CoCu7 (#139); optB88-vdW; theoretical band gap: 0.00 eV
Nb3Ta3HfC7 (#160), external pressure of 7.5 GPa; GAM; theoretical band gap: 0.00 eV
SrSnZr2O6 (R3); GW (G₀W₀@HSE06); theoretical band gap: 4.68 eV
rock-salt TaC (#225), +0.8% [110] uniaxial strain; r²SCAN; theoretical band gap: 0.00 eV
Ba2NiLi3Si2 (P3m1); PBEsol+DMFT; theoretical band gap: 0.00 eV
RuCrV4 (#123); PBEsol; theoretical band gap: 0.00 eV
alpha-GaAgO2, -0.8% [0001] uniaxial strain; LDA; theoretical band gap: 0.86 eV; vs experiment: unstrained GaAgO2 (3-layer polytype, R-3m): band gap = 2.5 eV (powder, diffuse reflectance)
Pt2CoSc3 (#123), (001) in-plane biaxial strain of +1.5%, no out-of-plane cell relaxation; PBEsol+DMFT; theoretical band gap: 0.00 eV